Computed values

- Cs2I3Br [C2/m]: PBEsol+D3(BJ) (remark: doubtful) harmonic average of the effective mass of holes over crystal directions 1.760 m_e
- HfPtS3Te [No. 156]: r²SCAN+rVV10 harmonic average of the effective mass of holes over crystal directions 1.595 m_e
- Ag2MgS4Sn [No. 111]: PBEsol harmonic average of the effective mass of holes over crystal directions 0.283 m_e
- Cd2MgSe4Zn [No. 111]: GAM harmonic average of the effective mass of holes over crystal directions 0.280 m_e, GH 17.91 GPa, E_Hill 46.90 GPa, single-crystal elastic constant C11 56.02 GPa, single-crystal elastic constant C12 33.59 GPa
- CuFSeSr [No. 129], (001) biaxial strain, ε = -1.5%: r²SCAN (remark: doubtful) harmonic average of the effective mass of holes over crystal directions 0.751 m_e
- hexagonal cadmium telluride, [11-20]–[1-100] shear strain: +2.4%: PBEsol harmonic average of the effective mass of holes over crystal directions 0.167 m_e, E_strain 0.830 meV atom⁻¹, shearing stress 0.326 GPa; vs measured: unstrained CdTe (F-43m): hole mass 0.72 mₑ (of the heavy hole)
- C14H12F12I2N2 [No. 2], pressure: 2 GPa: rVV10 (remark: doubtful) harmonic average of the effective mass of holes over crystal directions 3.593 m_e
- BaO6SrZr2 [No. 38]: SCAN (remark: doubtful) harmonic average of the effective mass of holes over crystal directions 1.289 m_e
- I6MgSr2 [No. 12]: SOGGA harmonic average of the effective mass of holes over crystal directions 0.787 m_e
- Cl3CuNa2 [No. 139]: HSE06 (remark: doubtful) harmonic average of the effective mass of holes over crystal directions 1.253 m_e
- C6H4BCl3N2Se [No. 12]: LDA (remark: doubtful) harmonic average of the effective mass of holes over crystal directions 2.627 m_e
- O12Pb3SrTi4 [No. 38]: r²SCAN harmonic average of the effective mass of holes over crystal directions 0.646 m_e
- C18H12F4 [No. 2], [010] axis strained uniaxially by -2%: rVV10 (remark: doubtful) harmonic average of the effective mass of holes over crystal directions 0.630 m_e
- In2SeS, sheet: LDA+SOC harmonic average of the effective mass of holes over crystal directions 4.579 m_e
- Ag2MgO4Si [No. 82], pressure: 8 GPa: r²SCAN (remark: doubtful) harmonic average of the effective mass of holes over crystal directions 2.506 m_e
- MgNa2S4Sn [No. 111]: LDA (remark: doubtful) harmonic average of the effective mass of holes over crystal directions 1.731 m_e